First-principles data

- CrB-type niobium monoboride: r²SCAN E<sub>form</sub> -0.85 eV atom⁻¹
- CrNbN<sub>2</sub> in P6<sub>3</sub>/mmc, hexagonal: r²SCAN maximum local moment m<sub>max</sub> 2.24 μ_B, magnetization 0.00 T, absolute value of the spin polarization at E<sub>F</sub> 0.0 %, min(E<sub>non</sub>-FM) − E<sub>FM</sub> -171.2 meV per magnetic atom
- M-type yttrium tantalate: r²SCAN+rVV10 theoretical lowest direct bandgap 4.79 eV [lab value: band gap = 5.0 eV (transmittance)]
- thorium brannerite (ThTi<sub>2</sub>O<sub>6</sub>): r²SCAN high-frequency dielectric constant 5.05, min ω<sub>opt</sub>(Γ) 114 cm⁻¹, maximum phonon frequency ω<sub>max</sub> at Γ (with NAC) 815 cm⁻¹, mean polar phonon frequency 193 cm⁻¹
- La<sub>2</sub>ThIr<sub>3</sub>C<sub>3</sub> in Pmmm, orthorhombic: r²SCAN ρ<sub>calc</sub> 10.91 g/cm3, E<sub>compound</sub> − E<sub>competing</sub> phases 67 meV atom⁻¹, energy of cohesion 7.00 eV atom⁻¹, DOS(E<sub>F</sub>) 0.38 per eV per atom
- ZrRuSn in P-62m, hexagonal: r²SCAN volume per atom 18.8 Å³/atom
- ScAlBr<sub>6</sub> in P312, trigonal: r²SCAN+rVV10 highest Γ-point phonon frequency without LO–TO splitting 333 cm⁻¹, position of the strongest Raman peak between 120 and 400 cm⁻¹ 173 cm⁻¹, dS/dΩ of the strongest Raman line within 120–400 cm⁻¹ 254.5 10⁻⁹ per cm and steradian, Raman efficiency summed over all non-longitudinal modes between 120 and 400 cm⁻¹ 437.1 10⁻⁹ per cm and steradian, integrated intensity of the strongest Raman peak between 120 and 400 cm⁻¹ relative to the whole spectrum 43 %
- NaCN in Imm2: r²SCAN+rVV10 electron density-of-states effective mass 2.18 m0, electron effective mass in the lightest direction 0.74 m0, m*<sub>e</sub> along the heaviest axis 3.27 m0, splitting between the lowest and next conduction bands at the conduction band minimum 0.79 eV, density of states effective mass of holes m<sub>dh</sub> 15.55 m0, hole effective mass in the lightest direction 1.74 m0
- FeNiP<sub>4</sub> in P2/m, monoclinic: r²SCAN+rVV10 ρ<sub>calc</sub> 5.01 g/cm3, energy of cohesion 4.45 eV atom⁻¹, DOS(E<sub>F</sub>) 0.139 per eV per atom
- Hf2SnGeTe6 in Cm, gap: G0W0, wavelength: 1064, thickness: 500: derived from G0W0 from r²SCAN theoretical E<sub>g</sub>^G₀W₀ 0.64 eV
- H5O2F in P21: r²SCAN+rVV10, at 0 K, by one route spontaneous polarisation 39.4 μC cm⁻²
- Ac<sub>4</sub>Bi<sub>3</sub>Po in I4/mmm, tetragonal: r²SCAN+rVV10 E<sub>form</sub> -1.36 eV atom⁻¹
- Li3ZrN2 in R-3m: r²SCAN net spin moment 0.00 Bohr magnetons per atom
- Pd3InBiSe2 in R-3m: PBE volume per atom 21.6 Å³/atom
- rubidium tungstate (Rb<sub>2</sub>WO<sub>4</sub>) in C2/m, monoclinic: r²SCAN, of the electrons alone, at long wavelengths refractive index 1.594, n<sub>max</sub> − n<sub>min</sub> 0.012
- Zr<sub>4</sub>SBr<sub>2</sub> in R3m, rhombohedral: r²SCAN ρ<sub>calc</sub> 5.61 g/cm3, energy of cohesion 5.25 eV atom⁻¹, DOS(E<sub>F</sub>) 0.321 per eV per atom